## C₁₆H₂₈O₂S₂Si₄ (No. 2)
r²SCAN+rVV10 results
volume per atom: 10.4 Å^3/atom

## La(SO₄)Cl (No. 14)
r2SCAN results
volume per atom: 15.7 Å^3/atom

## Ba₂Pd₄AgSn₃ (No. 115)
r2SCAN results
volume per atom: 24.2 Å^3/atom

## FeNiGaAl (No. 216)
r2SCAN results
volume per atom: 12.0 Å^3/atom

## Cu₂AuZn₃ (No. 65)
r2SCAN results
volume per atom: 13.6 Å^3/atom

## CaLaAu2Zn2 (P-3m1)
r2SCAN results
volume per atom: 22.6 Å^3/atom

## TlAlW2O8 (P-3m1)
r2SCAN results
volume per atom: 16.6 Å^3/atom

## CsPrW2O8 (C2/c)
r2SCAN results
volume per atom: 14.6 Å^3/atom

## Ti₄AuZnC₂ (No. 187)
r2SCAN results
volume per atom: 13.8 Å^3/atom

## Bi₃Te (No. 25)
r²SCAN+rVV10 results
volume per atom: 33.7 Å^3/atom

## Ca₃Ag₃In₈ (No. 71)
r2SCAN results
volume per atom: 24.3 Å^3/atom

## Ca₃CdN (No. 221)
r2SCAN results
volume per atom: 23.9 Å^3/atom

## LaNiCuGa (No. 160)
r2SCAN results
volume per atom: 18.9 Å^3/atom

## Mg4NCl5 (C2/m)
r²SCAN+rVV10 results
volume per atom: 18.2 Å^3/atom

## V4W4Mo3 (I4/mmm)
r2SCAN results
volume per atom: 14.8 Å^3/atom

## Cs8Au3Br4Cl (R-3m)
r²SCAN+rVV10 results
volume per atom: 45.8 Å^3/atom

## Ti₂MoRh (No. 123)
r2SCAN results
volume per atom: 15.2 Å^3/atom

## Ag₈AuTe₆ (No. 148)
r²SCAN+rVV10 results
volume per atom: 24.1 Å^3/atom

## Y₅SnS₅ (No. 12)
r²SCAN+rVV10 results
volume per atom: 24.7 Å^3/atom

## K₂SeBr₄ (No. 139)
r²SCAN+rVV10 results
volume per atom: 33.3 Å^3/atom

## MnCu₅Al₆ (No. 71)
r2SCAN results
volume per atom: 12.9 Å^3/atom

## La₂S₃ (No. 12)
r²SCAN+rVV10 results
volume per atom: 31.2 Å^3/atom
expt.: La2S3 (Pnma): volume 25.78 Å³/atom (diffraction)

## ordered Sr₀.₅Ca₀.₅As (No. 189)
r²SCAN+rVV10 results
volume per atom: 28.4 Å^3/atom

## IrSe₂ (No. 2)
r²SCAN+rVV10 results
volume per atom: 21.4 Å^3/atom
expt.: IrSe2 (Pnma): volume 19.35 Å³/atom (diffraction)

## Zr2N (P-3m1)
r2SCAN results
volume per atom: 16.4 Å^3/atom

## Li₂SrMnCl₆ (No. 146)
r²SCAN+U results
volume per atom: 23.0 Å^3/atom

## LaPtSiN (No. 129)
r2SCAN results
volume per atom: 16.8 Å^3/atom

## MgMnInO₄ (No. 91)
r²SCAN+U results
volume per atom: 11.8 Å^3/atom

## Sr₂Pd₆BiP (No. 59)
r2SCAN results
volume per atom: 21.4 Å^3/atom

## La2TiPdAs2O2 (P-4m2)
r2SCAN results
volume per atom: 19.2 Å^3/atom

## Na2AgNiO4 (P2/m)
r²SCAN+U results
volume per atom: 11.3 Å^3/atom

## Pd₃In₂ (No. 194)
r2SCAN results
volume per atom: 18.6 Å^3/atom